Calculations on orthorhombic GaAlPAs [Pmm2] ((001) biaxial strain, ε_∥ = +1%, ε_⊥ = 0) with PBEsol (remark: doubtful) yield an ε(0) of 12.9.
With PBEsol, we obtain for monoclinic ordered Sn0.25Si0.75O2 [P2/m] (+0.75% uniaxial strain parallel to [001]) an ε(0) of 11.8.
Calculations on cubic Ba2ZrSnO6 [Fm-3m] (under +1.2% shear between [001] and [110]) with PBEsol yield an ε(0) of 28.7.
Measurements on unstrained ZnSe (F-43m) find a static permittivity of 8.7. Calculations on zinc selenide (-2% uniaxial strain parallel to [111]) with PBEsol (remark: doubtful) yield an ε(0) of 10.2.
With PBEsol, we obtain for trigonal ordered Mg0.5Zn0.5O [P3m1] (+1.5% uniaxial strain parallel to [0001]) an ε(0) of 7.6.
With PBE, we obtain for orthorhombic CdZnSeS [Pmm2] ((001) biaxial strain, ε_∥ = -3%, ε_⊥ = 0) (remark: doubtful) an ε(0) of 9.9.
Calculations on trigonal WMoS2Se2 [P3m1] with PBE+D3(BJ) yield an ε(0) of 13.2.
With PBEsol, we obtain for Sr2HfSnO6 [C2/m] an ε(0) of 22.5.
With PBEsol, we obtain for rhombohedral K5CuSb2 [R-3m] (under biaxial strain of -2.4% in the (0001) plane) (remark: doubtful) an ε(0) of 13.5.
As measured, unstrained ZnO (P63mc) has a static permittivity of 8.5 (300 K). With PBEsol, we obtain for rock-salt zinc oxide [Fm-3m] (under biaxial strain of -1.6% in the (001) plane) an ε(0) of 30.2.
With PBEsol, we obtain for trigonal ordered Sc0.5In0.5N [P3m1] an ε(0) of 13.0.
Calculations on rhombohedral Al3NO3 [R-3m] (+1% uniaxial strain parallel to [0001]) with PBEsol yield an ε(0) of 10.6.
Calculations on rhombohedral InGaO3 [R-3] with PBEsol yield an ε(0) of 14.1.
Calculations on rhombohedral KNbS3 [R3m] with PBE yield an ε(0) of 27.1.
Measurements on Ti0.5Si0.5O2 (alloy) find a static permittivity of 23 (sol-gel film calcined at 600 C, 0.5 kHz to 13 MHz, approximate). Calculations on orthorhombic titanium orthosilicate [Cmmm] with PBEsol (remark: doubtful) yield an ε(0) of 103.1.
With PBEsol, we obtain for cubic sodium hexafluorophosphate [Fm-3m] an ε(0) of 3.4.
Calculations on rhombohedral B2Al3P4As [R3m] with r2SCAN (remark: doubtful) yield an ε(0) of 10.2.
With PBE+D3(BJ), we obtain for rhombohedral tungsten disulfide (-0.8% uniaxial strain parallel to [11-20]) an ε(0) of 11.8.
Calculations on tetragonal Sr2ZnMoO6 [I4/m] with PBEsol yield an ε(0) of 34.7.
Calculations on KAgBr2 [P-3m1] (-0.75% biaxial strain in the (0001) plane) with PBEsol yield an ε(0) of 8.0.
With PBEsol, we obtain for trigonal InGaAlP3 [P3m1] (remark: doubtful) an ε(0) of 12.5.
With PBEsol, we obtain for hexagonal AlVC2 [P6_3mc] (remark: doubtful) an ε(0) of 30.5.
In experiments on LuF3 (Pnma), the static permittivity is 9.093 (along a, 295 K, polarized infrared reflectance). Calculations on LuF3 [P-3m1] with PBEsol yield an ε(0) of 10.0.
Experiment gives unstrained Se (hexagonal, P3121) a static permittivity of 8.5 (300 K). With PBE+D3(BJ), we obtain for trigonal selenium [P3_121] ((0001) biaxial strain, ε_∥ = +2%, ε_⊥ = 0) (remark: doubtful) an ε(0) of 21.3.
With PBEsol, we obtain for cubic KBaZrNbO6 [F-43m] (under biaxial strain of +0.8% in the (001) plane) an ε(0) of 284.8.
In experiments on ZnTiO3 (R-3), the static permittivity is 19 (ilmenite, ceramic, microwave, 10 GHz). With PBEsol, we obtain for ecandrewsite (zinc metatitanate) an ε(0) of 25.4.
With PBEsol, we obtain for tetragonal ordered Mg0.5Cd0.5Te [I-42d] (+3% uniaxial strain parallel to [001]) an ε(0) of 9.6.
Calculations on Cs2AgInF6 [Fm-3m] (on the lattice of Cs2NaInF6) with PBEsol yield an ε(0) of 8.7.
Measurements on unstrained AlN (wurtzite, P63mc) find a static permittivity of 9.14 (300 K, reflectivity). Calculations on aluminum nitride (under biaxial strain of -0.8% in the (10-10) plane) with LDA yield an ε(0) of 8.3.
With PBE, we obtain for Rb2PtS2 [Immm] (-1.2% uniaxial strain along [100]) an ε(0) of 9.5.
In the lab, NaI (Fm-3m) shows a static permittivity of 7.28 (298 K). With PBE+D3, we obtain for cubic sodium iodide [Fm-3m] an ε(0) of 7.6.
With PBE, we obtain for Li2TaPO6 [R-3] an ε(0) of 49.8.